InGaN2 (Cm), (010) surface, 10.1 Å film by DFT-PBEsol → electron affinity χ 4.7 eV
(010)-oriented monoclinic ordered Ga0.5Al1.5S3 surface (Cm), film thickness 7.2 Å by HSE06@PBE → electron affinity χ 4.0 eV
(11-20)-oriented rhombohedral Zn2PI surface (R3m), film thickness 6.0 Å by DFT-PBEsol → electron affinity χ 3.6 eV
(001)-oriented NaCl-type KI surface, film thickness 7.0 Å by DFT-PBEsol → electron affinity χ 1.7 eV [experiment: KI (Fm-3m): electron affinity = 1.1 eV]
Sc3InAlN5 (Cm), (010) surface, 4.5 Å film by DFT-PBEsol → electron affinity χ 2.3 eV
(100)-oriented tetragonal In3P2Sb surface (I-4m2), film thickness 6.5 Å by HSE06+D3(BJ) → electron affinity χ 4.4 eV
Sb2Se3, 2D slab by hybrid DFT (HSE06) → electron affinity χ 4.2 eV
monoclinic magnesium cadmium zinc oxide (MgCdZnO3) (Cm), (010) face, film thickness 10.0 Å by DFT-PBE → electron affinity χ 4.3 eV
orthorhombic ordered W0.5Mo0.5O3 (Pmc21), 2D slab, layer count 3 by DFT-PBE (remark: doubtful) → electron affinity χ 8.5 eV
rhombohedral rubidium cadmium arsenide (RbCd4As3) (R-3m), (11-20) face, film thickness 8.9 Å by DFT (r2SCAN) → electron affinity χ 3.8 eV
monoclinic zirconium tin sulfide (ZrSnS4) (P2/m), 2D slab, 1-layer-thick film by r2SCAN+D3(BJ) → electron affinity χ 6.2 eV
(100)-oriented BCT-ZnO surface, film thickness 11.1 Å by DFT-PBE → electron affinity χ 4.5 eV [experiment: ZnO (P63mc): electron affinity = 4.3 eV (quoted as conduction band energy)]
hexagonal tungsten sulfide (WS2) (P63/mmc), 2D slab, 1-layer-thick film by DFT (r2SCAN) → electron affinity χ 3.8 eV [experiment: WS2 (R3m): electron affinity = 3.62 eV (film, 1 layer, inverse photoemission with UPS)]
AuBr, sheet by DFT (r2SCAN) → electron affinity χ 3.3 eV
Ta2O5 (Pmmn), (100) surface, 3.8 Å film by DFT-PBEsol → electron affinity χ 3.8 eV [experiment: Ta2O5 (phase not stated): electron affinity = 3.3 eV]
(11-20)-oriented trigonal ordered CdSe0.5Te0.5 surface (P3m1), film thickness 6.6 Å by HSE06+D3(BJ) → electron affinity χ 3.4 eV
(11-20)-oriented hexagonal KCaCO3F surface (P-6m2), film thickness 10.3 Å by DFT-PBE → electron affinity χ 1.7 eV
MgZnO2 (Cm), (010) surface, 8.3 Å film by DFT (LDA) → electron affinity χ 4.1 eV
monoclinic ordered W0.5Mo0.5Te2 (Cm), 2D slab, layer count 4 by vdW-DF2 (remark: doubtful) → electron affinity χ 4.2 eV
(100)-oriented orthorhombic ordered Ge0.5Si0.5O2 surface (Pmn21), film thickness 6.9 Å by PBE+D3(BJ) → electron affinity χ 5.6 eV
SiGe (C2/m), (001) surface, 10.2 Å film, hydrogen-capped by DFT-PBE → electron affinity χ 3.7 eV
(110)-oriented cubic Cs3AlF6 surface, film thickness 6.5 Å by DFT (r2SCAN) → electron affinity χ 0.8 eV
Hf2SSe3 (Pm), sheet, 1 layer by rev-vdW-DF2 → electron affinity χ 5.2 eV
rhombohedral scandium zinc indium oxide (ScZnInO4) (R3m), (11-20) face, film thickness 5.1 Å by DFT (r2SCAN) → electron affinity χ 3.4 eV